DFT results

Q: What does CHGNet 0.3.0 (machine-learned potential) give for B2 nickel monoaluminide [Pm3̄m]?
A: The elastic stiffness constant C44 is 49.87 GPa, the Poisson's ratio ν_H in the Hill approximation is 0.430, the longitudinal wave speed c_L in a polycrystal is 5.668 km s⁻¹, the polycrystalline shear wave velocity is 1.979 km s⁻¹ and the elastic Debye temperature θ_D is 292.4 K.
Measurements on NiAl (Pm-3m) find a C44 of 113 GPa (β2 (CsCl type), single crystal, 298 K) and a Poisson's ratio of 0.313 (298 K).

Q: What does MACE-MPA-0 (machine-learned potential) give for rhombohedral strontium tin hafnium oxide SrSnHf₂O₆ [R3]?
A: The elastic stiffness constant C44 is 23.67 GPa, the Poisson's ratio ν_H in the Hill approximation is 0.288, the longitudinal wave speed c_L in a polycrystal is 3.624 km s⁻¹, the polycrystalline shear wave velocity is 1.977 km s⁻¹ and the elastic Debye temperature θ_D is 260.5 K.

Task: estimate the PET-MAD-S 1.6 (machine-learned potential) result for Cs2MgGeS4 [I-42m].
Answer: elastic stiffness constant C44 8.77 GPa, Poisson's ratio ν_H in the Hill approximation 0.279, longitudinal wave speed c_L in a polycrystal 3.545 km s⁻¹, polycrystalline shear wave velocity 1.962 km s⁻¹ and elastic Debye temperature θ_D 211.7 K

Q: What does r2SCAN meta-GGA give for cubic zirconium nitride?
A: The elastic stiffness constant C44 is 127.2 GPa, the Poisson's ratio ν_H in the Hill approximation is 0.249, the longitudinal wave speed c_L in a polycrystal is 8.116 km s⁻¹, the polycrystalline shear wave velocity is 4.692 km s⁻¹ and the elastic Debye temperature θ_D is 676.0 K.
As measured, it has a C44 of 138 GPa (295 K, neutron scattering), a Poisson's ratio of 0.25 and a Debye temperature of 515 K (calorimetric).

Q: What does PET-OMAD-S (machine-learned potential) give for tetragonal ordered Mg₀.₂Cd₀.₈Se [I4̄]?
A: The elastic stiffness constant C44 is 20.55 GPa, the Poisson's ratio ν_H in the Hill approximation is 0.370, the longitudinal wave speed c_L in a polycrystal is 3.613 km s⁻¹, the polycrystalline shear wave velocity is 1.639 km s⁻¹ and the elastic Debye temperature θ_D is 181.7 K.

Q: What does PET-MAD-S 1.6 (machine-learned potential) give for tetragonal barium silver aluminum telluride BaAg₂AlTe₄ [I4̄2m]?
A: The elastic stiffness constant C44 is 10.41 GPa, the Poisson's ratio ν_H in the Hill approximation is 0.329, the longitudinal wave speed c_L in a polycrystal is 3.057 km s⁻¹, the polycrystalline shear wave velocity is 1.544 km s⁻¹ and the elastic Debye temperature θ_D is 162.6 K.

Q: What does MACE-MPA-0 (machine-learned potential) give for tetragonal Bi₂GaIn₂P [I4̄m2]?
A: The elastic stiffness constant C44 is 21.62 GPa, the Poisson's ratio ν_H in the Hill approximation is 0.349, the longitudinal wave speed c_L in a polycrystal is 3.171 km s⁻¹, the polycrystalline shear wave velocity is 1.525 km s⁻¹ and the elastic Debye temperature θ_D is 159.7 K.

Task: estimate the SevenNet-0 (machine-learned potential) result for rhombohedral AlCOY [R3̄m].
Answer: elastic stiffness constant C44 77.47 GPa, Poisson's ratio ν_H in the Hill approximation 0.290, longitudinal wave speed c_L in a polycrystal 7.405 km s⁻¹, polycrystalline shear wave velocity 4.030 km s⁻¹ and elastic Debye temperature θ_D 561.4 K

Task: estimate the DFT-LDA result for cubic W-Co compound WCo₇ [Fm3̄m].
Answer: elastic stiffness constant C44 197.8 GPa, highest spin magnetic moment among all atomic sites 1.574 Bohr magnetons, magnetocrystalline anisotropy K per atom (K > 0 for an easy axis) 0.000 meV/atom, magnetocrystalline anisotropy energy density (positive for an easy axis) 0.000 MJ/m³, atomic orbital magnetic moment (most magnetic element) 0.045 Bohr magnetons and Poisson's ratio ν_H in the Hill approximation 0.294

Task: estimate the PET-OMat-S (machine-learned potential) result for tetragonal Ni-Ag-In compound Ni₃AgIn₅ [I4̄m2].
Answer: elastic stiffness constant C44 23.54 GPa, Poisson's ratio ν_H in the Hill approximation 0.338, longitudinal wave speed c_L in a polycrystal 3.763 km s⁻¹, polycrystalline shear wave velocity 1.862 km s⁻¹ and elastic Debye temperature θ_D 230.2 K

Task: estimate the MACE-MPA-0 (machine-learned potential) result for IrCo5Ni4 [P3m1].
Answer: elastic stiffness constant C44 72.96 GPa, Poisson's ratio ν_H in the Hill approximation 0.309, longitudinal wave speed c_L in a polycrystal 5.701 km s⁻¹, polycrystalline shear wave velocity 2.999 km s⁻¹ and elastic Debye temperature θ_D 442.5 K

Task: estimate the SevenNet-0+D3(BJ) (machine-learned potential) result for trigonal Bi₂C₂GaInO₂ [P3m1] (keeping the Y₂InGaC₂O₂ lattice).
Answer: elastic stiffness constant C44 20.64 GPa, Poisson's ratio ν_H in the Hill approximation 0.432, longitudinal wave speed c_L in a polycrystal 5.023 km s⁻¹, polycrystalline shear wave velocity 1.734 km s⁻¹ and elastic Debye temperature θ_D 239.6 K

Q: What does SevenNet-0 (machine-learned potential) give for Ta2Co2AlSb [I-42d]?
A: The elastic stiffness constant C44 is 38.97 GPa, the Poisson's ratio ν_H in the Hill approximation is 0.387, the longitudinal wave speed c_L in a polycrystal is 4.673 km s⁻¹, the polycrystalline shear wave velocity is 2.010 km s⁻¹ and the elastic Debye temperature θ_D is 264.0 K.

Q: What does SevenNet-0 (machine-learned potential) give for hexagonal lithium barium silver phosphide LiBa₂AgP₂ [P6̄m2]?
A: The elastic stiffness constant C44 is 17.11 GPa, the Poisson's ratio ν_H in the Hill approximation is 0.317, the longitudinal wave speed c_L in a polycrystal is 3.945 km s⁻¹, the polycrystalline shear wave velocity is 2.042 km s⁻¹ and the elastic Debye temperature θ_D is 229.0 K.

Task: estimate the DFT (PBEsol) result for Sr4CuAuAs2 [P4/mmm].
Answer: elastic stiffness constant C44 24.47 GPa, Poisson's ratio ν_H in the Hill approximation 0.235, longitudinal wave speed c_L in a polycrystal 3.747 km s⁻¹, polycrystalline shear wave velocity 2.205 km s⁻¹ and elastic Debye temperature θ_D 244.9 K

Q: What does SevenNet-0 (machine-learned potential) give for tetragonal strontium iron selenide SrFe₂Se₄ [I4/m]?
A: The elastic stiffness constant C44 is 10.18 GPa, the Poisson's ratio ν_H in the Hill approximation is 0.288, the longitudinal wave speed c_L in a polycrystal is 2.272 km s⁻¹, the polycrystalline shear wave velocity is 1.240 km s⁻¹ and the elastic Debye temperature θ_D is 143.3 K.

Q: What does SevenNet-l3i5+D3(BJ) (machine-learned potential) give for rhombohedral barium aluminum titanium oxide BaAl₂TiO₆ [R3̄]?
A: The elastic stiffness constant C44 is 23.26 GPa, the Poisson's ratio ν_H in the Hill approximation is 0.298, the longitudinal wave speed c_L in a polycrystal is 6.750 km s⁻¹, the polycrystalline shear wave velocity is 3.620 km s⁻¹ and the elastic Debye temperature θ_D is 503.2 K.

Q: What does SevenNet-l3i5 (machine-learned potential) give for trigonal Ni-Co-Cu-Sn compound Ni₂CoCuSn₄ [P3̄m1]?
A: The elastic stiffness constant C44 is 48.19 GPa, the Poisson's ratio ν_H in the Hill approximation is 0.412, the longitudinal wave speed c_L in a polycrystal is 3.957 km s⁻¹, the polycrystalline shear wave velocity is 1.533 km s⁻¹ and the elastic Debye temperature θ_D is 198.5 K.

Q: What does MACE-MPA-0 (machine-learned potential) give for rhombohedral C₅MoSi₄ [R3m]?
A: The elastic stiffness constant C44 is 102.0 GPa, the Poisson's ratio ν_H in the Hill approximation is 0.240, the longitudinal wave speed c_L in a polycrystal is 9.453 km s⁻¹, the polycrystalline shear wave velocity is 5.529 km s⁻¹ and the elastic Debye temperature θ_D is 822.6 K.

Task: estimate the vdW-DF-C09 result for cubic Mo-Mn-Fe-Al compound MoMnFeAl [F4̄3m].
Answer: elastic stiffness constant C44 140.8 GPa, Poisson's ratio ν_H in the Hill approximation 0.277, longitudinal wave speed c_L in a polycrystal 7.415 km s⁻¹, polycrystalline shear wave velocity 4.117 km s⁻¹ and elastic Debye temperature θ_D 591.5 K

Q: What does MACE-MPA-0 (machine-learned potential) give for tetragonal Ni-Co-Al compound Ni₂CoAl₄ [P4/mmm]?
A: The elastic stiffness constant C44 is 82.70 GPa, the Poisson's ratio ν_H in the Hill approximation is 0.279, the longitudinal wave speed c_L in a polycrystal is 6.882 km s⁻¹, the polycrystalline shear wave velocity is 3.811 km s⁻¹ and the elastic Debye temperature θ_D is 534.0 K.

Task: estimate the PET-MAD-S 1.6 (machine-learned potential) result for tetragonal Br₅ClCs₂Sn [I4mm].
Answer: elastic stiffness constant C44 8.10 GPa, Poisson's ratio ν_H in the Hill approximation 0.261, longitudinal wave speed c_L in a polycrystal 2.168 km s⁻¹, polycrystalline shear wave velocity 1.232 km s⁻¹ and elastic Debye temperature θ_D 123.7 K

Task: estimate the DFT (PBEsol) result for trigonal As₃Ga₃InSb [P3m1].
Answer: elastic stiffness constant C44 26.61 GPa, Poisson's ratio ν_H in the Hill approximation 0.274, theoretical Vickers hardness (H_v, empirical model) 4.743 GPa, longitudinal wave speed c_L in a polycrystal 4.307 km s⁻¹, polycrystalline shear wave velocity 2.402 km s⁻¹ and elastic Debye temperature θ_D 270.3 K

Q: What does SevenNet-l3i5 (machine-learned potential) give for tetragonal Mo-Fe compound Mo₃Fe₂ [P4/mmm]?
A: The elastic stiffness constant C44 is 71.84 GPa, the Poisson's ratio ν_H in the Hill approximation is 0.393, the longitudinal wave speed c_L in a polycrystal is 5.264 km s⁻¹, the polycrystalline shear wave velocity is 2.210 km s⁻¹ and the elastic Debye temperature θ_D is 310.6 K.